{"compound": "(0001)-oriented dhcp cobalt surface", "system": "d_slab = 4.0 Å", "method": "PBEsol", "electronic DOS in a window of about ±0.2 eV centered on the Fermi energy [states/eV per atom]": 0.765, "spin polarization near the Fermi level [%]": -57.85, "max. atomic spin moment m_s [μB]": 1.663}
{"compound": "TaNbN2", "space_group": "P-6m2", "system": "Bi incorporated on the Ta sublattice (BiTa), substituted fraction x = 1/9", "method": "r2SCAN", "cell length a [Å]": 2.983, "cell length c [Å]": 5.658, "doped-site bond distance d_avg, averaged over the 6 nearest neighbours [Å]": 2.425, "relative change in volume per atom [%]": 2.568}
{"compound": "(010)-oriented ZrTa3C4 surface", "space_group": "P21/m", "system": "d_slab = 8.0 Å", "method": "MACE-MPA-0 (machine-learned potential)", "surface energy γ [J m-2]": 2.87}
{"compound": "InGaAl2O6", "space_group": "R3", "system": "Pb substituting for Al (site 2 of 2), 1 in 8", "method": "r2SCAN", "remark": "doubtful: it includes the strain energy of another functional's geometry", "ΔE_sub [eV]": 7.43}
{"compound": "(11-20)-oriented Ge5SiC2 surface", "space_group": "P3m1", "system": "d_slab = 3.6 Å", "method": "PBE", "E_vac − E_CBM [eV]": 4.15}
{"compound": "KLiMnO2", "space_group": "C2/m", "system": "neutral Li-site vacancy (VLi), supercell of 30 atoms", "method": "LDA", "average nearest-neighbor outward relaxation at the defect site [Å]": 0.220, "max. displacement of host atoms [Å]": 0.442}
{"compound": "Si4C3Ge", "space_group": "P-4m2", "system": "neutral Si vacancy (next to 4 C), 32-atom cell", "method": "PBEsol", "average nearest-neighbor outward relaxation at the defect site [Å]": 0.171, "max. displacement of host atoms [Å]": 0.188}
{"compound": "SrRuO3", "space_group": "I4/mcm", "method": "PBEsol", "remark": "doubtful: it includes the strain energy of another functional's geometry", "E_form [eV/atom]": -2.01}
{"compound": "MoSnSi", "space_group": "P3212", "method": "r2SCAN", "computed band gap [eV]": 0.28}
{"compound": "(001)-oriented fcc iridium surface", "system": "d_slab = 13.4 Å", "method": "MEAM (force field)", "surface energy γ [J m-2]": 2.91}
{"compound": "Ga3AlAs4", "space_group": "P-4m2", "system": "Hg substituting for Ga (site 2 of 2), under +1% of biaxial strain in the (001) plane, 1 in 12", "method": "r2SCAN+rVV10", "remark": "doubtful: it includes the strain energy of another functional's geometry", "ΔE_sub [eV]": 1.79}
{"compound": "CaCdF4", "space_group": "R-3m", "system": "neutral F vacancy (next to 3 Ca and 1 Cd), 24-atom cell, from the pure elements", "method": "PBEsol", "E_form [eV]": 5.23}
{"compound": "WMoSi4", "space_group": "P2", "system": "Ge substituting for Si (site 4 of 8), 1 in 24", "method": "PBE", "ΔE_sub [eV]": 0.72}
{"compound": "C11b molybdenum digermanide", "system": "Ti incorporated on the Mo sublattice (TiMo), substituted fraction x = 1/9", "method": "PBE", "cell length a [Å]": 3.338, "cell length c [Å]": 8.314, "doped-site bond distance d_avg, averaged over the 10 nearest neighbours [Å]": 2.745, "relative change in volume per atom [%]": 0.572}
{"compound": "(11-20)-oriented CaAl2Ge2 surface", "space_group": "P-3m1", "system": "d_slab = 8.4 Å", "method": "revPBE+D3(BJ)", "VBM depth below vacuum [eV]": 3.76}
{"compound": "MnCr2O4 (manganese chromite)", "space_group": "F-43m", "system": "Ge incorporated on the Cr sublattice (GeCr), substituted fraction x = 1/8", "method": "PBEsol", "cell length a [Å]": 8.365, "doped-site bond distance d_avg, averaged over the 6 nearest neighbours [Å]": 1.948, "relative change in volume per atom [%]": 0.166}
{"compound": "(11-20)-oriented Ge2SiC surface", "space_group": "P3m1", "system": "d_slab = 7.2 Å", "method": "PBE+D3(BJ)", "computed smallest valence-to-conduction band gap at the same k-point [eV]": 0.556}
{"compound": "(11-20)-oriented Al5P2As3 surface", "space_group": "R3m", "system": "d_slab = 8.0 Å", "method": "r2SCAN+rVV10", "computed smallest valence-to-conduction band gap at the same k-point [eV]": 1.796}
{"compound": "GeBi2Te4", "space_group": "R-3m", "system": "sheet, 2 layers", "expt.": "bulk GeBi2Te4 (R-3m): band gap = 0.2 eV", "method": "rev-vdW-DF2", "computed band gap [eV]": 0.62}
{"compound": "Pt8GeSi3", "space_group": "P2/m", "system": "neutral Pt-site vacancy (VPt) (next to 1 Ge, 6 Pt and 3 Si), 24-atom simulation cell, with respect to the elemental phases", "method": "r2SCAN", "remark": "doubtful: it includes the strain energy of another functional's geometry", "E_form [eV]": 1.58}
{"compound": "BaSrCuWO6", "space_group": "I-4", "method": "SevenNet-0 (machine-learned potential)", "mean atomic volume [Å³/atom]": 13.6}
{"compound": "AlTaO4 (aluminum tantalate)", "space_group": "C2/m", "system": "(001) facet, d_slab = 6.2 Å", "method": "WC", "remark": "doubtful: it includes the strain energy of another functional's geometry", "surface energy γ [J m-2]": 0.91}
{"compound": "Sr2F3Cl", "space_group": "R3m", "system": "(11-20) surface, 8.3 Å film", "method": "PBE0@PBE", "E_vac − E_CBM [eV]": 0.84}
{"compound": "rock-salt HfN", "space_group": "Fm-3m", "system": "neutral N interstitial, 32-atom cell, N-rich", "method": "r2SCAN", "remark": "doubtful: it includes the strain energy of another functional's geometry", "E_form [eV]": 1.94}